MACE-MPA-0 (machine-learned potential) run on orthorhombic NaAgGeO3 (space group Pmm2) finished: softest optical mode frequency at q = 0 (negative if unstable) = 37.65 cm^-1
GLLB-SC run on SnPt2S6 (space group P-3m1), -1% biaxial strain in the (0001) plane finished: theoretical direct band gap = 1.429 eV
PET-OMAD-S (machine-learned potential) run on GaB3As2Sb2 (space group P3m1), at 8 GPa finished: average volume per atom = 17 Å3/atom
PBE0 run on zinc blende HgTe, +0.8% uniaxial strain along [001] finished: theoretical energy gap = 0.0 eV; vs experiment: unstrained HgTe (F-43m): band gap = 0 eV (a semimetal, at an unstated temperature)
DFT-PBEsol run on Mg3Al2SnO8 (space group Cm) finished: average volume per atom = 11 Å3/atom
DFT-PBE run on θ-Ga2Cu finished: mean density of states in a window of roughly ±0.2 eV centred on EF = 0.354 states/eV per atom
PBE+U run on Na5CoSO2 (space group P4/mmm), -1.5% biaxial strain in the (001) plane finished: maximum atom-resolved spin moment = 1.925 μ_B
PBE+D3(BJ) run on monoclinic ordered ZrSe1.5S0.5 (space group Cm) finished: average volume per atom = 24 Å3/atom
DFT (r2SCAN) run on GaTe, nanosheet finished: E_vac − E_VBM = 5.2 eV
optB88-vdW run on ordered MoSe0.5Te1.5, nanosheet, +0.5% uniaxial strain in its plane, at right angles to a shortest lattice vector (remark: doubtful) finished: E_vac − E_VBM = 5.1 eV
DFT (r2SCAN) run on hexagonal TiF (space group P63mc), at 10 GPa finished: mean density of states in a window of roughly ±0.2 eV centred on EF = 0.260 states/eV per atom, near-EF spin polarization = -38.82 %, maximum atom-resolved spin moment = 0.643 μ_B
DFT-PBEsol run on WZ AlAs, +3.6% biaxial strain in the (10-10) plane finished: length of lattice vector c = 6.826 Å, ρ = 3.519 g/cm^3, average nearest-neighbor distance = 2.469 Å, shortest bond length from Al to its first coordination sphere = 2.469 Å, maximum distance from Al to its first-shell neighbors = 2.534 Å, out-of-plane strain normal to (10-10) = -2.236 %; vs experiment: unstrained AlAs (zincblende, F-43m): density = 3.7 g/cm³ (298 K)
DFT-PBEsol run on tetragonal MoAl2 (space group I4/mmm) finished: average volume per atom = 15 Å3/atom
hybrid DFT (HSE06) run on LaI3 (space group P63/m) finished: theoretical direct band gap = 3.102 eV
SevenNet-l3i5 (machine-learned potential) run on monoclinic Cs4TlF5 (space group C2/m) finished: average volume per atom = 27 Å3/atom
EAM (force field) run on NiPd (space group P-6m2) finished: average volume per atom = 13 Å3/atom
optB88-vdW run on monoclinic ZrCl4 (space group P2/c) finished: theoretical energy gap = 3.5 eV
PET-OMat-S (machine-learned potential) run on cubic ordered Zn0.25Hg0.75Se (space group P-43m) finished: heat of formation = -0.3 eV per atom
DFT-PBE run on L12 Pt3In (space group Pm-3m) finished: mean density of states in a window of roughly ±0.2 eV centred on EF = 0.765 states/eV per atom, average electron speed at the Fermi level = 3.807 10⁵ m/s
PBE+D3(BJ) run on trigonal WSTe (space group P-3m1) finished: ρ = 9.244 g/cm^3, average nearest-neighbor distance = 2.572 Å, unit-cell edge length a = 3.313 Å, length of lattice vector c = 25.97 Å, avg. NN distance at the W site (6 neighbors) = 2.572 Å
PET-MAD-S 1.6 (machine-learned potential) run on Sb (space group Pm-3m) finished: average volume per atom = 29 Å3/atom; vs experiment: volume = 31.55 Å³/atom (diffraction)
r2SCAN+D3(BJ) run on Bi2In4SeTe8 (space group Cm) finished: theoretical direct band gap = 0.459 eV
DFT (LDA) run on tetragonal IrCu2Al6 (space group I4/mmm), at 3 GPa finished: mean density of states in a window of roughly ±0.2 eV centred on EF = 0.326 states/eV per atom
r2SCAN+D3(BJ) run on AgNO2 (space group Imm2), +2.4% uniaxial strain along [100] (remark: without LO-TO splitting) finished: highest optical phonon frequency at Γ = 1320 cm^-1
DFT (r2SCAN) run on tetragonal CuO (space group P42/mmc) finished: average volume per atom = 11 Å3/atom; vs experiment: CuO (C2/c): volume = 10.13 Å³/atom (diffraction)
r2SCAN+rVV10 run on tetragonal Sr2ZrRuO6 (space group I4/m), -1.5% biaxial strain in the (001) plane finished: theoretical energy gap = 0.0 eV
DFT-PBEsol run on monoclinic Sc4N3F3 (space group C2), -1% uniaxial strain along [100] finished: theoretical energy gap = 1.9 eV
DFT-PBE run on rhombohedral Fe3AuSi6 (space group R-3m) finished: theoretical Eg sampled on the k-grid (possibly larger than the full-zone gap, set to 0 when less than 0.1 eV) = 0.00 eV
DFT-PBEsol run on cubic Mg2Sn (remark: doubtful) finished: mean density of states in a window of roughly ±0.2 eV centred on EF = 0.081 states/eV per atom
DFT (r2SCAN) run on monoclinic Ge2Si4C (space group Cm), -1% biaxial strain in the (010) plane finished: mean density of states in a window of roughly ±0.4 eV centred on EF = 0.052 states/eV per atom
LDA (VWN) run on tetragonal CoSi (space group P4/mmm) finished: theoretical energy gap = 0.0 eV
DFT (LDA) run on WZ GaAs finished: stiffness matrix element C33 = 163.5 GPa, stiffness matrix element C44 = 36.82 GPa, VRH Poisson's ratio = 0.244, estimated Vickers hardness (empirical correlation) = 6.851 GPa, polycrystalline longitudinal elastic wave velocity vl = 4.977 km s⁻¹, isotropic aggregate VS = 2.896 km s⁻¹; vs experiment: GaAs (F-43m): Poisson's ratio = 0.24, microindentation hardness = 721 kgf/mm², longitudinal speed of sound = 5.24 km/s, transverse speed of sound = 3.35 km/s (300 K)